Calculated properties

| Crystal | Space group | Case | expt. | Functional | Result |
|---|---|---|---|---|---|
| Sr$_{2}$Sc$_{2}$O$_{5}$ | Ima2 | - | - | HSE06 | total magnetic moment per atom 0.0 μB per atom |
| CoFe3N4 | P-43m | - | - | r²SCAN | crystallographic density D$_{x}$ 5.52 g/cm3; formation energy with respect to competing phases 78 meV per atom; cohesive energy 4.78 eV per atom; DOS at the Fermi level 0.23 per eV per atom |
| Cd$_{3}$(OH)$_{2}$Cl$_{4}$ | P3m1 | - | - | HSE06+D3 | formation energy from the elements -1.2 eV per atom |
| Sc-Hf-Cu-Al compound ScHfCuAl₃ | No. 164 | - | - | r²SCAN | bulk modulus K 114 GPa |
| Ca$_{2}$TeSe (10$\bar{1}$0) surface | P6$_{3}$/mmc | - | - | r²SCAN+rVV10 | IP 4.9 eV |
| Sc$_{3}$Hf$_{2}$B$_{4}$N$_{3}$ (10$\bar{1}$0) surface | P6$_{3}$mc | - | - | PBEsol | work function φ 3.4 eV |
| Sc3InO6 | Ia-3 | - | - | r²SCAN | formation energy from the elements -3.3 eV per atom |
| RbFeAs$_{2}$O$_{7}$ | P2$_{1}$/c | - | - | r²SCAN+U | formation energy from the elements -1.7 eV per atom |
| aluminium tetraoxycarbide | Cmc2$_{1}$ | - | volume = 12.46 Å³/atom (diffraction) | r²SCAN | average volume per atom 12 Å3/atom |
| KTl5In6Se12 | P4/nbm | (201) surface | - | r²SCAN+rVV10 | surface formation energy 0.4 J m⁻² |
| LaAlN$_{2}$ | P3$_{1}$21 | - | - | HSE06 | theoretical E$_{gap}$ 3.6 eV |
| Mg5InGa6Al3Te20 | C2 | - | - | derived from HSE06, and from the study of doping limits (r²SCAN, against HSE06's band edges) | Fermi energy range ΔE$_{F}$ between the two doping limits 0.19 eV |
| Sc$_{8}$WN$_{10}$ (151) surface | C2/m | - | - | r²SCAN | surface formation energy 1.2 J m⁻² |
| NbPd$_{2}$Pt | Pmmn | - | - | r²SCAN | crystallographic density D$_{x}$ 13.47 g/cm3; formation energy with respect to competing phases 6 meV per atom; cohesive energy 5.63 eV per atom; DOS at the Fermi level 0.54 per eV per atom |
| Gd$_{2}$MgHfO$_{6}$ | P2$_{1}$/c | - | - | r²SCAN, with HSE06's ε∞ | static dielectric constant 22 |
| Sn$_{2}$IrO$_{6}$ | Cmmm | - | - | r²SCAN | modulus of elasticity in shear 97 GPa; Young modulus 256 GPa |
| germanium(II) sulfide | P2$_{1}$3 | - | GeS (Pnma): cohesive energy = 715 kJ/mol (heats of formation); GeS (amorphous): density = 3.31 g/cm³ | r²SCAN | crystallographic density D$_{x}$ 3.75 g/cm3; cohesive energy 3.64 eV per atom |
| LaZr$_{35}$ | P$\bar{6}$m2 | lanthanum dissolved at low concentration | - | PBEsol | dopant solution energy 0.64 eV; dopant solution enthalpy ΔH$_{sol}$ at the solid solubility limit 0.64 eV; volume change per dopant atom 7.7 Å^3; dopant–vacancy binding energy 0.37 eV |
| Y$_{2}$MgCu$_{2}$ | P4/mbm | - | - | r²SCAN | formation energy from the elements -0.2 eV per atom |
| Pt$_{8}$Ge$_{5}$As$_{3}$Se$_{8}$ | P1 | - | - | r²SCAN | theoretical E$_{gap}$ 0.0 eV |
| Ta2SbO6F3 | C2 | - | - | HSE06 | theoretical smallest direct band-gap energy E$_{g}$,dir 5.49 eV |
| Mg3B14C6N8 | P-3 | - | - | r²SCANh | theoretical E$_{gap}$ 2.2 eV |
| Ca4WO7 | P21 | - | - | HSE06 | theoretical E$_{gap}$ 4.5 eV |
| MoMnCo$_{2}$ | Fm$\bar{3}$m | copper dissolved at low concentration | - | r²SCAN | ΔH$_{sol}$(Cu) 0.50 eV; Cu solution enthalpy at saturation 0.50 eV; volume change per Cu solute atom -2.9 Å^3; excess of the dissolution enthalpy at saturation over its element-referenced value 0.00 eV |
| RbAlTe2 | I-42d | - | - | HSE06+D3 | formation energy from the elements -0.9 eV per atom |
| BaPdSe | Cmcm | - | - | r²SCAN | bulk modulus K 40 GPa |
| In$_{4}$AsP$_{3}$ | P$\bar{4}$3m | - | - | r²SCAN+rVV10 | bulk modulus K 68 GPa |
| cobaltous oxide | R$\bar{3}$m | - | CoO (Fm-3m): density = 6.44 g/cm³ (single crystal, 298 K), cohesive energy = 937 kJ/mol (heats of formation) | r²SCAN | crystallographic density D$_{x}$ 6.37 g/cm3; cohesive energy 4.80 eV per atom; DOS at the Fermi level 0.083 per eV per atom |
| Hf$_{6}$Pd$_{16}$Ge$_{7}$ | Fm$\bar{3}$m | - | - | LDA | formation energy from the elements -0.7 eV per atom |
| Zn2OS | Pna21 | - | - | the study of doping limits (r²SCAN, against HSE06's band edges) | Fermi-level limit for hole doping, measured upward from the top of the valence band 0.52 eV; n-type doping limit below the conduction band minimum -0.75 eV |
| WPt$_{3}$ (100) surface | Cm | - | - | r²SCAN | surface formation energy 2.5 J m⁻² |
| SrHf$_{4}$N$_{6}$ | Cmcm | - | - | r²SCAN+rVV10 | formation energy from the elements -1.9 eV per atom |